First-principles data

DFT-PBEsol run on MoIr₂Co (No. 40), +3% uniaxial deformation along [100], cell otherwise fixed finished: DOS near EF (about ±0.2 eV) = 0.750 states/eV per atom, spin polarisation in the vicinity of the Fermi level = 5.08 %, largest on-site spin moment = 0.634 μ_B, energy relative to the unstrained structure = 20.77 meV atom⁻¹, applied uniaxial stress (σ > 0 for tension) = 16.00 GPa
DFT (LDA) run on Ti₄PbSn (No. 187) finished: DOS near EF (about ±0.2 eV) = 0.679 states/eV per atom
MS-B86bl run on TiGa₇ (No. 225), biaxial ε∥ = -0.5%, (001) plane finished: DOS near EF (about ±0.2 eV) = 0.510 states/eV per atom
r²SCAN+D3(BJ) run on MgCuAgZn6 (Cm), +1.5% biaxial strain in the (010) plane finished: DOS near EF (about ±0.2 eV) = 0.256 states/eV per atom
DFT-PBEsol run on Ba₂SnGeO₆ (No. 123), lattice fixed to that of Ba₂SnPbO₆ finished: DOS near EF (about ±0.2 eV) = 0.290 states/eV per atom
r²SCAN+SOC run on Nb₇Ru (No. 229), +4.5% uniaxial deformation along [001] finished: DOS near EF (about ±0.2 eV) = 1.023 states/eV per atom, energy relative to the unstrained structure = 21.39 meV atom⁻¹, applied uniaxial stress (σ > 0 for tension) = 9.111 GPa
hybrid DFT (HSE06) run on NbRu₅Al₄ (No. 123) finished: DOS near EF (about ±0.2 eV) = 0.332 states/eV per atom
DFT (r2SCAN) run on rock-salt YSe (Fm-3m), +1.6% uniaxial strain along [001], other dimensions held finished: DOS near EF (about ±0.2 eV) = 0.500 states/eV per atom, avg. Fermi velocity vF = 8.351 10⁵ m/s, energy relative to the unstrained structure = 3.574 meV atom⁻¹, applied uniaxial stress (σ > 0 for tension) = 2.925 GPa
MN15-L run on CoPd (R-3m), at 6 GPa finished: DOS near EF (about ±0.2 eV) = 0.868 states/eV per atom, avg. Fermi velocity vF = 4.224 10⁵ m/s, spin polarisation in the vicinity of the Fermi level = -75.15 %, largest on-site spin moment = 2.185 μ_B [observed: Co0.5Pd0.5 (alloy, Fm-3m) at ambient pressure: ordered moment = 1.97 μB (for Co, magnetic diffuse neutron scattering)]
WC run on Ta4RhSn (I422) finished: DOS near EF (about ±0.2 eV) = 0.850 states/eV per atom
HSEsol run on Sr₂RhCdN (No. 123) finished: DOS near EF (about ±0.2 eV) = 0.250 states/eV per atom
DFT (LDA) run on MgSn₃ (No. 221) finished: DOS near EF (about ±0.2 eV) = 0.439 states/eV per atom